DFT results

Calculations on Cu2TlBSe4 in I-4, #82 with SevenNet-0 (machine-learned potential) yield a shear modulus (Hill average) of 12.72 GPa, a Young's modulus (Hill average) of 35.61 GPa, a highest zone-centre vibration of the computed cell of 495.5 cm⁻¹, an energy of mixing from CuBSe2 and CuTlSe2 in the I-42d structure of 24.49 meV/atom, a Poisson's ratio (Hill average) of 0.400 and a longitudinal speed of sound in a polycrystal of 3.475 km/s. Calculations on Al6As5Sb in Pmm2 with HSE06 hybrid DFT yield a computed band gap of 1.5 eV. Calculations on ZrSc2Pt3Pd3In3 in Imm2, #44 with DFT-LDA yield a density of states within about 0.4 eV of the Fermi level of 0.530 states/eV per atom. With HSE06 hybrid DFT, we obtain for WCo4Al3 in I4/mmm, #139 a density of states within about 0.2 eV of the Fermi level of 0.236 states/eV per atom, a spin polarisation near the Fermi level of 49.59 % and a largest spin moment on one atom of 1.115 μB. Calculations on WTi3Si3Ge in Pm with HSE06 hybrid DFT yield a density of states within about 0.2 eV of the Fermi level of 0.347 states/eV per atom. Calculations on In2Sc2Ni in Fmmm, #69 with MACE-MPA-0 (machine-learned potential) (remark: doubtful: it relaxed to a cell whose proportions differ from the given one's by over 8%) yield a volume of 20 Å³ per atom. With r2SCAN meta-GGA, we obtain for Cd2Pb2ZnSe5 in R3m (on the lattice of Cd2Hg2ZnSe5) a lowest optical phonon at the zone centre (negative if imaginary) of -41.56 cm⁻¹. Calculations on stannite Cu2CdSnS4 in I-42m, #121 with r2SCAN meta-GGA yield a computed band gap of 0.3 eV. Experimentally, Cu2CdSnS4 (I-42m) has a band gap of 1.38 eV (tetragonal). Calculations on Mg3Zn4Te7 in R3m, #160 with GGA-PBEsol yield a hole mass (harmonic mean over directions) of 0.279 m_e, a shear modulus (Hill average) of 16.74 GPa, a Young's modulus (Hill average) of 44.47 GPa, an elastic constant C11 of 69.54 GPa and an elastic constant C12 of 30.38 GPa. Calculations on galena (PbS) in Fm-3m with DFT-LDA yield a volume of 25 Å³ per atom. As measured, it has a volume of 25.91 Å³/atom (150 K, diffraction). With DFT-LDA, we obtain for KTaO3 in R-3 a volume of 14 Å³ per atom. When KTaO3 (Pm-3m) is measured, the volume is 12.69 Å³/atom (298 K, diffraction). With r2SCAN+rVV10, we obtain for Ti6InSn in Pm-3 a volume of 18 Å³ per atom. Calculations on Co2MnSb in Fm-3m, #225 (on the lattice of Co2MnGa) with PET-OMat-S (machine-learned potential) (remark: without LO-TO splitting) yield a top optical phonon of 306 cm⁻¹. With HSE06 hybrid DFT, we obtain for Zr2InN in P63/mmc, #194 (-0.75% uniaxial strain along [0001]) a lowest optical phonon at the zone centre (negative if imaginary) of 67.89 cm⁻¹. With GGA-PBEsol, we obtain for Be2Zn3Se4Te in R3m, #160 (-3% biaxial strain in the (11-20) plane) an energy relative to the unstrained cell of 16.18 meV/atom and a mean in-plane stress, positive in tension of -4.134 GPa. Calculations on half-Heusler LiZnAs with GGA-PBEsol yield a bulk modulus of 60 GPa.